crystal	symmetry	case	functional	remark	result	expt.
Heusler YPd2Sn	-	2.5 GPa	HSE	without LO-TO splitting	highest-frequency Γ mode without LO–TO splitting 177 cm-1	-
delta-Al3Ni2	-	[0001]–[11-20] shear strain: +2.25%	GAM	without LO-TO splitting	highest-frequency Γ mode without LO–TO splitting 400 cm-1	-
NbTiMo4	Cmm2	-	TPSS	-	density of electronic states g(E) within roughly 0.2 eV on either side of the Fermi level 0.841 states/eV per atom	-
zinc-blende NiN	-	-	BEEF-vdW	-	V/N 10.3 Å³ per atom	-
TiBiTe2	P-6m2	-	r²SCAN	-	volumetric mass density 7.136 g cm⁻³; average nearest-neighbour interatomic distance 2.864 Å; lattice parameter a 3.762 Å; c lattice constant 9.721 Å; mean Te-site bond distance (CN = 3) 2.773 Å	-
InAl5As3P3	P3m1	-3% biaxial strain in the (0001) plane, other dimensions held	r²SCAN	-	minimum optical phonon frequency ω_min at the Γ point (imaginary modes negative) 36.98 cm-1	-
Sn5S2Se3	I4/mmm	-	LDA	-	theoretical band-gap energy 0.00 eV	-
RuRh2In3	P4/mmm	-	PET-OMat-S (machine-learned potential)	-	V/N 16.9 Å³ per atom	-
Hf4ON	Cmmm	-	HSE	-	density of electronic states g(E) within roughly 0.2 eV on either side of the Fermi level 0.325 states/eV per atom	-
LiInS2	P-3m1	-	HSE	-	V/N 18.8 Å³ per atom	LiInS2 (Pna21): volume 22.43 Å³/atom (diffraction)
brownmillerite Sr2In2O5	-	+2.4% biaxial strain in (100), no Poisson relaxation	r²SCAN	-	static dielectric constant 15.4	-
Co2Zn2Si	P-3m1	on the lattice of Co2Al2Si	r²SCAN	-	product of resistivity and electron mean free path along the c direction 29.16 10⁻¹⁶ Ω m²	-
ZnIn2SnN4	I-4	-	SCAN0	-	theoretical minimum vertical band gap 1.584 eV	-
Ba4AsP	P4/mmm	-	LDA	-	ΔHf -0.93 eV/atom	-
Au4BP	P4/mmm	-	r²SCAN	-	V/N 16.7 Å³ per atom	-
Ge2Al3GaO8	P1	-	r²SCAN	doubtful	harmonic average of the effective mass of holes over crystal directions 2.171 m₀	-
BaSrCuAs2	Cmc2_1	[001]–[010] shear strain: +4.5%	GGA-PBEsol	-	average nearest-neighbour interatomic distance 2.733 Å; min. Ba–1NN distance 3.092 Å; maximum first-shell Ba–neighbour separation r_max 3.941 Å	-
SnSc2Te4	R-3m	-	LDA	-	theoretical minimum vertical band gap 0.680 eV	-
MgAuPtAl	F-43m	on the lattice of MgRhPtAl	HSE	-	density of electronic states g(E) within roughly 0.2 eV on either side of the Fermi level 0.220 states/eV per atom; Fermi velocity averaged over the Fermi surface 14.13 10⁵ m/s	-
Ca4SSe3	Pmmm	-	DD-r2SCANH	-	theoretical band-gap energy 3.77 eV	-
TaNb5AsSb5	Imm2	-	GGA-PBEsol	-	density of electronic states g(E) within roughly 0.4 eV on either side of the Fermi level 0.349 states/eV per atom	-
Cu2GeS3	P31m	same cell size and shape as Cu2GeSe3	revTPSS	doubtful: a control may not isolate what it is meant to, or may not be quite as described	density of electronic states g(E) within roughly 0.4 eV on either side of the Fermi level 0.441 states/eV per atom	-
Zr3Si4C7	R3m	-	r²SCAN	-	V/N 12.9 Å³ per atom	-
Si7C	Amm2	+2.25% shear strain between [100] and [001]	GGA-PBEsol	without LO-TO splitting	highest-frequency Γ mode without LO–TO splitting 628 cm-1	-
Cd5S2Se3	R-3m	-	r²SCAN	-	lattice parameter a 3.955 Å; c lattice constant 48.45 Å; volumetric mass density 6.553 g cm⁻³; average nearest-neighbour interatomic distance 2.790 Å	-
Zr3C2	R-3m	-	r²SCAN	-	phonon-induced electrical resistivity parallel to the basal plane at 300 K 18.26 μΩ-cm; phonon contribution to the c-axis resistivity at 300 K 38.09 μΩ-cm; λ 0.200; electronic mean free path ℓ at 300 K 9.974 nm	-
Cs2Li3At5	C2/m	-	r2SCAN+rVV10	-	harmonic average of the effective mass of holes over crystal directions 0.810 m₀	-
InGaPAs	P3m1	-	GGA-PBEsol	-	minimum optical phonon frequency ω_min at the Γ point (imaginary modes negative) 33.27 cm-1	-
HgZn3S3Te	P3m1	-	QSGW	-	theoretical minimum vertical band gap 1.292 eV	-
As2O2Te	I4/mmm	-	HSE	-	theoretical band-gap energy 0.00 eV	-
LaScPt2Zn	I-4m2	+3% biaxial strain in the (001) plane, other dimensions held	GGA-PBEsol	without LO-TO splitting	highest-frequency Γ mode without LO–TO splitting 226 cm-1	-
Ca4Ta2O9	P6_3/m	-	MACE-MPA-0 (machine-learned potential)	-	minimum optical phonon frequency ω_min at the Γ point (imaginary modes negative) -81.75 cm-1	-